compound & space group & system & measured & functional & remark & ionization potential (IP) [eV] \\
\hline
Al$_3$Se$_2$S & - & 2D sheet & - & DFT-LDA & - & 6.01 \\
Al2TeSe & - & sheet & - & GGA-PBEsol & - & 5.57 \\
3R-WS2 & R3m & sheet, 4 layers & WS2 (R3m): ionisation energy 5.74 eV (film, 1 layer) & PBE+D3(BJ) & doubtful & 4.91 \\
AuHO2 & Pmn21 & sheet, 1 layer & - & DFT-LDA & doubtful & 6.82 \\